rhombohedral Li2Sb2O3Te3 (R3), ε_[0001] = -1%, uniaxial by DFT-PBEsol -> calculated electronic band gap 0.00 eV
Cs2PbZnBr6 (I4/m) by PBE+D3(BJ) -> calculated electronic band gap 1.79 eV
Ni3Sn2Sb2 (C2/m), -2% biaxial strain in the (100) plane by DFT-PBEsol -> calculated electronic band gap 0.00 eV
hexagonal MgAuGa (P-62m), ε_biax = -2% in the (11-20) plane by DFT-r2SCAN -> calculated electronic band gap 0.00 eV
Zr2Si3C5 (R3m) by DFT-PBE -> calculated electronic band gap 0.32 eV
monoclinic GaAlO3 (Cm), ε_biax = -4.5% in the (001) plane, all other strains zero by GLLB-SC -> calculated electronic band gap 6.71 eV; vs experimental value: GaAlO3 (alloy, R-3c): band gap = 6.45 eV (film, XPS energy-loss onset)
Hg2SeTe (P-4m2) by PBE+D3(BJ) -> calculated electronic band gap 0.00 eV
tetragonal ordered ZnS0.5Se0.5 (P-4m2) by PBEsol+U -> calculated electronic band gap 2.14 eV
monoclinic ordered W0.5Mo0.5N (Cm) by DFT (LDA) -> calculated electronic band gap 0.00 eV
CuC2N2S2 (P-1), +2% biaxial strain in the (010) plane by r2SCAN+D4 -> calculated electronic band gap 0.00 eV; vs experimental value: unstrained CuC2N2S2 (triclinic chain structure, P-1): band gap = 1.3 eV (powder, diffuse reflectance)
trigonal Sc2AlN3 (P-3m1), P-3m1 ordered phase, 33% dissimilar pairs by DFT-r2SCAN -> calculated electronic band gap 0.78 eV
cubic perovskite BaTiO3, ε_[110] = -2.4%, uniaxial by B3LYP -> calculated electronic band gap 3.30 eV; vs experimental value: unstrained BaTiO3 (Pm-3m): band gap = 3.41 eV (thermal gap from high-temperature equilibrium conductivity (above 600 C), conductivity minimum vs PO2)
tetragonal ordered Sc0.5Al0.5N (P4/mmm), ε_biax = +0.8% in the (110) plane by DFT (LDA) -> calculated electronic band gap 0.49 eV
monoclinic ordered Cd0.5Mg0.5Se (Cm), cell parameters taken from CdMnSe2 by DFT-HSE06 -> calculated electronic band gap 2.50 eV
cubic Ca2HgSb (Fm-3m), ε_biax = +1% in the (111) plane by DFT-PBE -> calculated electronic band gap 0.00 eV
orthorhombic Si2GeO6 (C222), at 20 GPa by DFT-PBEsol -> calculated electronic band gap 2.90 eV
rhombohedral GeNi3Si4 (R3) by DFT-PBE -> calculated electronic band gap 0.00 eV
Ge2BiSbTe5 (Cm), +3% biaxial strain in the (010) plane, other dimensions held by DFT-r2SCAN -> calculated electronic band gap 0.24 eV
Sn2GeSiO8 (P1) by DFT-HSE06 -> calculated electronic band gap 3.53 eV
wurtzite GaN (P63mc) by DFT-HSE06 -> calculated electronic band gap 2.76 eV; vs experimental value: band gap = 3.36 eV (hexagonal, 300 K)
tetragonal Ba2ZnN2 (I4/mmm) by GW (G0W0@PBE) -> calculated electronic band gap 1.04 eV
Bi4Te3SSe2 (Pm) by r2SCAN+rVV10 -> calculated electronic band gap 0.79 eV
Sc2SbFeO6 (Cm) by B3LYP -> calculated electronic band gap 2.48 eV
cubic Rb2NiF6 (Fm-3m), ε_biax = +3% in the (001) plane by DFT-PBEsol -> calculated electronic band gap 1.69 eV